Calculated properties

compound & symmetry & system & method & remark & result & experiment \\
\hline
Cs3Cl2Br & #71 & -1.2% [100] uniaxial strain & vdW-DF-cx & doubtful & mh* (harmonic average over directions) 1.664 mₑ & - \\
cubic HfO2 & #225 & - & LAK & doubtful: it includes the strain energy of another functional's geometry & energy relative to the P21/c phase 98.85 meV per atom & - \\
KFeSe2 & #15 & - & LDA & doubtful & effective mass of electrons 2.06 mₑ & - \\
Bh CoPt & - & - & SevenNet-l3i5 (machine-learned potential) & without LO-TO splitting & maximum zone-center phonon frequency (no LO-TO splitting) 239 cm^-1 & - \\
MgCd2ZnO4 & R3m & - & PBEsol & doubtful: the gap is so narrow that the bands may be inverted & mh* (harmonic average over directions) 0.227 mₑ & - \\
HfTi2VO8 & #47 & - & PBE+U & - & calculated Eg 1.5 eV & - \\
MgZn3O4 & #6 & +3% shear deformation between [100] and [001] & LDA & - & mh* (harmonic average over directions) 0.609 mₑ; elastic strain energy 1.253 meV per atom; τ_shear 1.164 GPa & - \\
GeSi5N8 & #82 & - & PBE & - & ΔHf -0.8 eV/atom & - \\
Al2GeSiO7 & #8 & - & LDA & - & effective mass of electrons 0.45 mₑ & - \\
BaSrTi2O6 & Fm-3m & - & PBEsol & - & theoretical density 5.646 g/cm3; ⟨dNN⟩ 2.134 Å; length of lattice vector a 7.885 Å; mean distance d_avg of the 8 nearest atoms from the Ba site 2.788 Å & - \\
Cs4SeS4 & #215 & +4.5% equibiaxial strain in (111) & PBEsol & - & minimum optical phonon frequency ω_min at the Γ point (imaginary modes negative) 21.67 cm^-1; mean high-frequency relative permittivity 4.244; orientationally averaged refractive index in the long-wavelength limit 2.060 & - \\
Ag2CaO2 & C2/c & on the lattice of Ag2PbO2 & PBE & - & ⟨dNN⟩ 2.126 Å; mean distance d_avg of the 4 nearest atoms from the Ca site 2.279 Å & - \\
Heusler CrFe2Al & - & - & r²SCAN & - & near-Fermi-level density of states (DOS, window half-width ≈ 0.2 eV) 0.661 states/eV per atom; average Fermi velocity 1.545 10⁵ m/s; spin polarisation in the vicinity of the Fermi level 99.73 %; largest single-site spin moment (m_max) 1.535 μB & - \\
LuNi2B2C & #139 & - & PW91 & doubtful: the average over energy may be far from the value at the Fermi level itself, and can even change the other way & near-Fermi-level density of states (DOS, window half-width ≈ 0.2 eV) 0.506 states/eV per atom & - \\
C15 LaIr2 & - & -1.2% [110] uniaxial strain & PBE & - & theoretical density 15.08 g/cm3; ⟨dNN⟩ 2.873 Å; shortest bond length from Ir to its first coordination sphere 2.702 Å; maximum first-shell Ir–neighbour separation r_max 2.740 Å; mean strain normal to the load axis 0.399 % & - \\
V3Co2NiSi3 & #156 & - & PBE & - & calculated Eg 0.0 eV & - \\
Pb4SSeTe2 & #10 & - & PBE & doubtful & effective mass of electrons 0.14 mₑ & - \\
Pd3NiSi4 & #146 & - & MACE-MPA-0 (machine-learned potential) & without LO-TO splitting & maximum zone-center phonon frequency (no LO-TO splitting) 300 cm^-1 & - \\
HfZr3O8 & Amm2 & -0.75% biaxial strain in the (001) plane & PBE & - & calculated Eg 4.2 eV & - \\
hexagonal close-packed Os & - & - & r²SCAN & - & elastic stiffness constant C13 244.6 GPa; elastic stiffness constant C33 887.4 GPa; elastic stiffness constant C44 269.6 GPa; Poisson's ratio (Hill) 0.239; isotropic aggregate VP 5.995 km/s; transverse elastic wave velocity in the polycrystal 3.511 km/s & C13 = 217.8 GPa (single crystal, 300 K), C33 = 819.9 GPa (single crystal, 300 K), C44 = 259.2 GPa (single crystal, 300 K), Poisson's ratio = 0.25 (hexagonal, 293 K), longitudinal speed of sound = 5750 m/s (polycrystal, 293 K), transverse speed of sound = 3340 m/s, or 3.34 km/s (hcp) \\
NiAs-type IrSn & - & - & LDA (VWN) & - & near-Fermi-level density of states (DOS, window half-width ≈ 0.2 eV) 0.406 states/eV per atom; average Fermi velocity 7.509 10⁵ m/s & - \\
Cs2PtCl6 & #225 & - & PBE & - & length of lattice vector a 10.58 Å; theoretical density 3.774 g/cm3; ⟨dNN⟩ 2.664 Å & a = 10.19 Å (powder), density = 4.197 g/cm³ \\
La2TaAsO8 & #8 & - & PBE & - & average volume per atom 13 A^3/atom & - \\
Ag4In2SnSb & #25 & - & MACE-MPA-0 (machine-learned potential) & - & ΔHf 0.0 eV/atom & - \\
IrPt & #166 & +3% biaxial strain parallel to (10-10), zero out-of-plane strain & r²SCAN & - & near-Fermi-level density of states (DOS, window half-width ≈ 0.2 eV) 1.428 states/eV per atom; average Fermi velocity 4.500 10⁵ m/s; elastic strain energy 55.16 meV per atom; half-trace of the in-plane stress tensor (compression negative) 18.17 GPa & - \\
rocksalt NbC & - & +1.5% equibiaxial strain in (001) & PBE & without LO-TO splitting & maximum zone-center phonon frequency (no LO-TO splitting) 537 cm^-1 & unstrained NbC (Fm-3m): zone-centre TO phonon = 17 THz, or 567 cm⁻¹ (zone-centre optical mode, TO and LO not distinguished) \\
gamma-TeO2 & - & +1.6% [100] uniaxial strain & PBE & - & effective mass of electrons 0.73 mₑ & - \\
YLu2ScO6 & #146 & -1% equibiaxial strain in (11-20) & PET-OMat-S (machine-learned potential) & - & average volume per atom 14 A^3/atom & - \\
LaLuO3 & #156 & +2% equibiaxial strain in (0001) & PBEsol & - & calculated Eg (direct) 4.299 eV & unstrained LaLuO3 (perovskite, Pnma): optical gap = 5.6 eV \\
AgGaSn & #107 & +2% equibiaxial strain in (001) & PBEsol & - & length of lattice vector a 3.195 Å; unit-cell edge length c 11.83 Å; theoretical density 8.145 g/cm3; ⟨dNN⟩ 2.883 Å; shortest bond length from Ga to its first coordination sphere 2.790 Å; maximum first-shell Ga–neighbour separation r_max 3.195 Å & - \\
Cu2GaAlO4 & #164 & -3% equibiaxial strain in (0001) & PBEsol & - & effective mass of electrons 0.54 mₑ & - \\
LaAuCdCu & F-43m & - & rSCAN & - & near-Fermi-level density of states (DOS, window half-width ≈ 0.2 eV) 0.856 states/eV per atom; average Fermi velocity 4.705 10⁵ m/s & - \\